Task: estimate the PBEsol result for orthorhombic barium hafnium titanium oxide (Ba3HfTi2O9) (Amm2) (-0.75% isotropic strain within the (010) plane).
Answer: cell volume per atom 13.2 Å^3/atom

Q: What does PET-OMat-S (machine-learned potential) give for tetragonal Mo-Re compound Mo4Re (I4/m)?
A: The cell volume per atom is 15.6 Å^3/atom.

Task: estimate the r2SCAN+D3(BJ) result for triclinic C3H5N9 (P-1) (at 1.5 GPa).
Answer: cell volume per atom 8.8 Å^3/atom
Measurements on C3H5N9 (P-1) at ambient pressure find a volume of 9.92 Å³/atom (150 K, diffraction).

Q: What does MS-B86bl give for cubic Ti-Ru-In compound TiRu4In (F-43m)?
A: The cell volume per atom is 15.6 Å^3/atom.

Task: estimate the PBEsol result for Sc3CoGa3Ge2 (P-62m) (+1.5% uniaxial strain along [1-100]).
Answer: cell volume per atom 16.4 Å^3/atom

Task: estimate the PBEsol result for body-centered cubic Pb.
Answer: cell volume per atom 29.8 Å^3/atom
Experimentally, Pb (Fm-3m) has a volume of 30.32 Å³/atom (diffraction).

Task: estimate the SevenNet-0 (machine-learned potential) result for RbBaAs (P-62m).
Answer: cell volume per atom 38.9 Å^3/atom

Task: estimate the LDA+U result for tetragonal LuScCu2O2Se2 (P4mm).
Answer: cell volume per atom 14.4 Å^3/atom

Task: estimate the LDA result for ZrCo5 (F-43m) (-2.4% uniaxial strain along [111]).
Answer: cell volume per atom 11.6 Å^3/atom

Task: estimate the SevenNet-l3i5 (machine-learned potential) result for orthorhombic Ca-Pd-Bi compound CaPd6Bi (Cmmm) (Cmmm site ordering).
Answer: cell volume per atom 17.7 Å^3/atom

Q: What does SevenNet-l3i5 (machine-learned potential) give for orthorhombic tantalum zinc nitride (Ta3ZnN) (Cmcm) (at 6 GPa)?
A: The cell volume per atom is 14.2 Å^3/atom.

Q: What does PET-OMat-S (machine-learned potential) give for trigonal platinum palladium silicide (Pt2Pd3Si4) (P3m1)?
A: The cell volume per atom is 16.4 Å^3/atom.

Q: What does r2SCAN give for rhombohedral bismuth telluride (Bi8Te3) (R-3m)?
A: The cell volume per atom is 36.2 Å^3/atom.

Task: estimate the PBEsol result for hexagonal Ti-Sn compound TiSn (P63/mmc).
Answer: cell volume per atom 26.1 Å^3/atom

Task: estimate the LDA result for tetragonal Cs2NbO3F (I4mm).
Answer: cell volume per atom 17.2 Å^3/atom

Q: What does r2SCAN give for rock-salt YO?
A: The cell volume per atom is 13.8 Å^3/atom.